DFT results

[r²SCAN+U] Ba4CeMn3O12 [R-3m]: energy of formation = -2.80 eV per atom
[r²SCAN+rVV10] cubic GaAl3Sb4 [P-43m]: energy of formation = -0.22 eV per atom
[DFT (r2SCAN)] rhombohedral BiCdO3 [R3]: energy of formation = -1.15 eV per atom
[DFT (r2SCAN)] orthorhombic Dy4Ni3Ir [Pmm2]: energy of formation = -0.56 eV per atom
[DFT (r2SCAN)] Er3AlC [Pm-3m]: energy of formation = -0.57 eV per atom
[DFT (r2SCAN)] ZnAlAsS [R3m]: energy of formation = -0.80 eV per atom
[r²SCAN+rVV10] trigonal In3SbTe2 (indium antimony telluride) [P-3m1]: energy of formation = -0.31 eV per atom
[DFT (r2SCAN)] monoclinic TiMo2C2 [C2/c]: energy of formation = -0.41 eV per atom
[DFT (r2SCAN)] tetragonal MoPd8 [I4/mmm]: energy of formation = -0.09 eV per atom
[DFT (r2SCAN)] D8₈ Mn5Si3: energy of formation = -0.37 eV per atom [experimental value: formation enthalpy -230.1 kJ/mol]
[DFT (r2SCAN)] tetragonal Mn3Ni9Ga4 [P4/mmm]: energy of formation = -0.35 eV per atom
[r²SCAN+rVV10] monoclinic SnSeS [P21/c]: energy of formation = -0.38 eV per atom
[DFT (r2SCAN)] tetragonal Ba3Ga2O6 [I4/mmm]: energy of formation = -2.54 eV per atom
[DFT (r2SCAN)] orthorhombic HoRhGe [Pnma]: energy of formation = -1.08 eV per atom
[r²SCANh] monoclinic CsSrSiO3(OH) [P21]: energy of formation = -2.46 eV per atom
[DFT (r2SCAN)] W2MnB2 [P4/mbm]: energy of formation = -0.43 eV per atom
[DFT (PBEsol)] orthorhombic LiSr3Tl [Cmcm]: energy of formation = -0.21 eV per atom
[DFT (r2SCAN)] trigonal Sc2TaC2 [P-3m1]: energy of formation = -0.76 eV per atom
[DFT (r2SCAN)] monoclinic Eu2Os2B2C [C2/m]: energy of formation = -0.37 eV per atom
[DFT (r2SCAN)] Y3CuO [Pnma]: energy of formation = -1.40 eV per atom
[r²SCAN+rVV10] o'-P2O5 [Pnma]: energy of formation = -2.16 eV per atom [experimental value: P4O10 (H (hexagonal), R3c): formation enthalpy -3009.9 kJ/mol]
[DFT (r2SCAN)] rhombohedral CdCN2 (cadmium carbodiimide) [R-3m]: energy of formation = -0.02 eV per atom
[r²SCANh] monoclinic Sr2W3O10 [C2/m]: energy of formation = -2.61 eV per atom
[optB86b-vdW] rhombohedral Bi2GeTe4 [R-3m]: energy of formation = -0.18 eV per atom [experimental value: formation enthalpy -149.8 kJ/mol (powder, 298 K, EMF of concentration cells)]
[DFT (r2SCAN)] Y2MgPd2 [P4/mbm]: energy of formation = -0.78 eV per atom
[DFT (r2SCAN)] rhombohedral Mg2TeSe [R3m]: energy of formation = -1.24 eV per atom
[DFT (r2SCAN)] tetragonal Sr2Ta5O9 [P4/mmm]: energy of formation = -2.82 eV per atom
[DFT (r2SCAN)] trigonal Zr6CN2 [P-31m]: energy of formation = -1.13 eV per atom
[HSE06+D3] orthorhombic Ho2S3 (diholmium trisulfide) [Pnma]: energy of formation = -2.44 eV per atom
[r²SCAN+rVV10] cubic Ti3Pt [Pm-3n]: energy of formation = -0.69 eV per atom
[r²SCAN+rVV10] triclinic Sr4Zr3TiO12 [P-1]: energy of formation = -3.61 eV per atom
[r²SCAN+rVV10] chalcopyrite MgSiAs2 [I-42d]: energy of formation = -0.41 eV per atom